compound & space group & case & functional & remark & result & expt. \\
\hline
rhombohedral indium oxide(0001) surface & - & 4.8-Å-thick slab & HSE06@PBE & - & valence band maximum below the vacuum level 6.65 eV & In2O3 (Ia-3): ionisation energy = 8.15 eV \\
Mg₅In & P-62m & - & revPBE & - & calculated bandgap energy 0.00 eV & - \\
rock-salt cadmium sulfide(110) surface & Fm-3m & 17.2-Å-thick slab & DFT-LDA & - & work function Φ 5.08 eV & CdS (P63mc): work function = 4.7 eV \\
beta-lithium gallate(100) surface & - & 8.1-Å-thick slab & r2SCAN meta-GGA & - & electron affinity 3.47 eV & - \\
MnFe2 & P-3m1 & - & GGA-PBEsol & - & D(E) averaged from about 0.2 eV below to about 0.2 eV above EF 1.185 states/eV per atom; spin polarization P close to the Fermi level 52.37 %; maximum atom-resolved spin moment 2.094 μB & - \\
VMoC₂(10-10) surface & R-3m & 5.2-Å-thick slab & GGA-PBEsol & - & calculated bandgap energy 0.00 eV & - \\
Mg₃Ru₂(001) surface & P4₁32 & 6.9-Å-thick slab & GGA-PBEsol & - & D(E) averaged from about 0.2 eV below to about 0.2 eV above EF 0.503 states/eV per atom & - \\
ordered Si₀.₇₅Ge₀.₂₅ & P-4m2 & Si-site Bi (Bi_{Si}) (next to 2 Ge and 2 Si), 1-in-24 replacement & GGA-PBEsol & - & substitution energy E_sub 1.33 eV & - \\
Mn₂ZnAl & P4/mmm & - & GGA-PBEsol & - & elastic stiffness constant C12 46.58 GPa; elastic stiffness constant C13 114.7 GPa; elastic stiffness constant C33 160.0 GPa; elastic stiffness constant C44 127.4 GPa; maximum atom-resolved spin moment 2.448 μB; Poisson's ratio from the Hill-averaged bulk and shear moduli 0.262 & - \\
PbFCl-type CaFCl & - & Ca-site Rb (Rb_{Ca}), 1-in-8 replacement & r2SCAN meta-GGA & - & lattice parameter a 3.953 Å; unit cell dimension c 6.967 Å; average distance from the impurity site to the 4 nearest atoms 2.719 Å; change in average atomic volume 5.798 % & - \\
CaMg₂Sb₂ & - & (0001)-cut slab, ~8 Å thick & r2SCAN meta-GGA & - & electron affinity 2.27 eV & - \\
SnO₂ (tin dioxide) & I4/m & (100) slab, 5.4-Å-thick slab & SevenNet-l3i5 (machine-learned potential) & - & E_surf 0.79 J m⁻² & - \\
HfTiTa₂O₈ & I4/mmm & - & GGA-PBE & doubtful & D(E) averaged from about 0.4 eV below to about 0.4 eV above EF 0.497 states/eV per atom; spin polarization P close to the Fermi level 83.12 % & - \\
TaWN₂ & Pmm2 & N-site C (C_{N}) (next to 4 Ta and 2 W), 1-in-16 replacement & GGA-PBEsol & - & lattice parameter a 2.858 Å; b-axis lattice constant 2.899 Å; unit cell dimension c 5.011 Å; average distance from the impurity site to the 6 nearest atoms 2.198 Å; change in average atomic volume 0.194 % & - \\
Sr₂HfPbO₆ & P4/mmm & - & GGA-PBEsol & - & polycrystalline shear modulus in the Voigt-Reuss-Hill approximation 80.28 GPa; polycrystalline Young's modulus (Hill) 204.5 GPa; elastic stiffness constant C11 254.7 GPa; elastic stiffness constant C12 123.7 GPa; elastic stiffness constant C13 73.87 GPa; elastic stiffness constant C33 302.0 GPa & - \\
HfWC & - & (11-20)-cut slab, ~8 Å thick, outermost Hf replaced by Zr & GGA-PBE & - & D(E) averaged from about 0.2 eV below to about 0.2 eV above EF 0.710 states/eV per atom & - \\
KInS₂ & I-42d & - & HSE06@PBE & - & calculated min. direct gap 2.905 eV & - \\
alpha-quartz silica(0001) surface & P3₁21 & 7.3-Å-thick slab & GGA-PBEsol & - & valence band maximum below the vacuum level 8.50 eV & SiO2 (amorphous): ionisation energy = 9.4 eV \\
Pb₄Sn₂SeSTe₄ & Cm & - & HSE06 hybrid DFT & doubtful: it includes the strain energy of another functional's geometry & energy of mixing ΔE_mix (reference states: Pb₂SnSeTe₂ and Pb₂SnSTe₂, both in space group Cm) 0.613 meV/atom & - \\
orthorhombic BaCl2 & Pnma & (001) surface, 14.0 Å film & r2SCAN meta-GGA & - & valence band maximum below the vacuum level 6.97 eV & - \\
Ga₄TeSeS₂ & - & free-standing 2D crystal & HSE06 hybrid DFT & - & calculated bandgap energy 2.29 eV & - \\
alpha-GeSe & Pnma & sheet, 4 layers & HSE06 hybrid DFT & - & valence band maximum below the vacuum level 4.85 eV & GeSe (orthorhombic (GeS-type, Pnma)): ionisation energy = 5.47 eV (photoemission) \\
galena (PbS) & Fm-3m & neutral S-on-Pb antisite, 32-atom cell, S-rich & GGA-PBE & doubtful: it includes the strain energy of another functional's geometry & formation energy E_f 1.78 eV & - \\
GaAl₅N₆ & Cm & - & GGA-PBE & - & average volume per atom 10.8 Å3/atom & - \\
ordered Mg₀.₆Zn₀.₄O & R-3m & - & r2SCAN+D3(BJ) & doubtful: it includes the strain energy of another functional's geometry & enthalpy of formation -2.45 eV atom⁻¹ & - \\
LuNiBi & I-4m2 & Bi-site Si (Si_{Bi}), doped at 1 in 8, biaxially strained by -1% in the (001) plane & GGA-PBEsol & - & substitution energy E_sub 0.06 eV & - \\
B1 zirconium nitride & - & - & r2SCAN meta-GGA & - & D(E) averaged from about 0.4 eV below to about 0.4 eV above EF 0.322 states/eV per atom; polycrystalline shear modulus in the Voigt-Reuss-Hill approximation 159.6 GPa; polycrystalline Young's modulus (Hill) 398.6 GPa; elastic stiffness constant C11 568.9 GPa; elastic stiffness constant C12 112.4 GPa; elastic stiffness constant C44 125.2 GPa & shear modulus = 157 GPa (cubic rocksalt), Young's modulus = 510 GPa (fcc), C11 = 471 GPa (rock salt), C12 = 88 GPa (295 K, neutron scattering), C44 = 138 GPa (rock salt) \\
quartz-type germanium dioxide & - & - & BLYP & - & effective mass of electrons 0.41 m_e & - \\
HfGeSi₄N₈ & P1 & - & GLLB-SC & doubtful & mh* (harmonic average over directions) 1.565 m_e & - \\
LiYGa₄ & P-6m2 & neutral vacant Y site (Va_{Y}), cell size N_atoms = 36 & GGA-PBE & - & mean outward NN displacement Δr around the defect -0.119 Å; maximum atomic displacement in the host lattice 0.252 Å & - \\
TiNiGa(10-10) surface & P-62m & 17.4-Å-thick slab & GGA-PBEsol & - & ⟨dNN⟩ 2.457 Å; vertical distance between the film's topmost and bottommost nuclei 15.89 Å; minimum nearest-neighbour distance 2.396 Å & - \\
ordered Hf₀.₅Ti₀.₅O₂(010) surface & P2₁/m & 5.5-Å-thick slab & GGA-PBEsol & - & valence band maximum below the vacuum level 7.41 eV & - \\